With HSE06, we obtain for LaTaO₄ in No. 115 a computed Eg of 3.49 eV. Calculations on AgCd₂AlS₄ in No. 31 with GGA-PBE yield a hole conductivity effective mass (directional harmonic mean) of 0.590 m0. With MACE-MPA-0 (machine-learned potential), we obtain for MnFeNi₆ in No. 123 (+2% biaxial strain in the (001) plane, other dimensions held) an elastic strain energy of 11.57 meV atom⁻¹ and a mean in-plane stress (negative in compression) of 7.752 GPa. Calculations on Ga5AlN6 in P3m1 with HSE06+D3(BJ)-ATM yield a computed minimum direct energy gap of 3.447 eV. Calculations on CrNiCl6 in R3 with GGA-PBE (remark: not the ground state; doubtful: the run may have ended in a false, metastable or unconverged electronic or spin state) yield a N(E) within ~0.2 eV of EF of 1.711 states/eV per atom and a largest local magnetic moment (spin contribution) of 0.000 μB. Calculations on AgAl3 in P4/mmm (on the lattice of CuAl3) with PET-OMat-S (machine-learned potential) (remark: without LO-TO splitting) yield a highest Γ-point phonon frequency of 365 cm-1. Calculations on HgTe in No. 154 (-2% biaxial strain in the (0001) plane) with GGA-PBE yield a strain perpendicular to the (0001) plane of 0.994 %. Calculations on In₃AlAs₄ in No. 8 (-1% uniaxial strain along [100]) with GGA-PBE yield an elastic strain energy of 0.818 meV atom⁻¹ and a uniaxial stress σ (positive in tension) of -0.831 GPa. Calculations on Hf₆O in No. 162 with WC yield a N(E) within ~0.2 eV of EF of 0.513 states/eV per atom. Calculations on Bi₂Te₃ in No. 166 with GFN1-xTB (tight binding) yield a volume per atom of 30.2 Å3/atom. Measurements on Bi2Te3 (R-3m) find a volume of 33.95 Å³/atom (diffraction). Calculations on Ge₃Si₅ in No. 35 (-1.6% uniaxial strain along [010]) with MACE-MPA-0 (machine-learned potential) yield a volume per atom of 21.2 Å3/atom. With GGA-PBE, we obtain for Ga3AlO6 in Cm (-0.8% uniaxial strain along [010]) a unit-cell edge length a of 12.36 Å, a lattice parameter b of 3.015 Å, a unit-cell parameter c of 5.837 Å, a theoretical density of 5.225 g/cm^3, a ⟨dNN⟩ of 1.877 Å and a distance from oxygen to the closest atom in its first coordination shell of 1.854 Å. Calculations on Zr3N4 in I-43d with HSE06@PBE yield a computed Eg of 2.73 eV. Experimentally, Zr3N4 (cubic Th3P4 type, I-43d) has a band gap of 1.6 eV (direct; spectroscopy combined with theory, soft X-ray spectroscopy). With GGA-PBEsol, we obtain for Ti₇V in No. 187 (-1% biaxial strain in the (0001) plane) a volume per atom of 16.1 Å3/atom. Calculations on TiHfO₄ in No. 216 (-0.5% biaxial strain in the (001) plane) with PET-MAD-S 1.6 (machine-learned potential) yield a volume per atom of 26.9 Å3/atom. Calculations on HfMoO₅ in No. 12 (Cm order with 86% unlike pairs) with PET-MAD-S 1.6 (machine-learned potential) yield a bulk modulus K of 110 GPa. Calculations on InGaAl2P4 in Pm (+4.5% shear strain between [001] and [100]) with LDA yield a ⟨dNN⟩ of 2.363 Å, a distance from gallium to the closest atom in its first coordination shell of 2.360 Å and a maximum distance from Ga to its first-shell neighbors of 2.375 Å. With GGA-PBEsol, we obtain for Mg₂Cd₂SeTe₃ in No. 42 (+2.4% biaxial strain in the (001) plane, other dimensions held) an elastic strain energy of 9.176 meV atom⁻¹ and a mean in-plane stress (negative in compression) of 1.924 GPa. With GGA-PBE, we obtain for CrNbCN in No. 160 (remark: doubtful) a N(E) within ~0.2 eV of EF of 0.306 states/eV per atom and a spin polarization ratio near the Fermi energy of -25.60 %. Calculations on WTi₂ReS₈ in No. 187 (+0.8% biaxial strain in the (0001) plane) with PBE+D3(BJ) yield a magnetic moment of 0.04 Bohr magnetons per atom. Calculations on Pb2HfTiO6 in P4mm with GGA-PBE yield a computed Eg of 1.64 eV. Calculations on InGa2AlO6 in Cm (-1.6% biaxial strain in the (001) plane) with GGA-PBE yield an elastic strain energy of 3.825 meV atom⁻¹ and a mean in-plane stress (negative in compression) of -2.704 GPa. Calculations on Y₂OTe₂ in No. 187 with AM05 yield a volume per atom of 26.9 Å3/atom. With PBE+D3(BJ), we obtain for beta-ReCl₄ (+2% uniaxial strain along [001]) an avg. transverse strain εT of -0.373 %.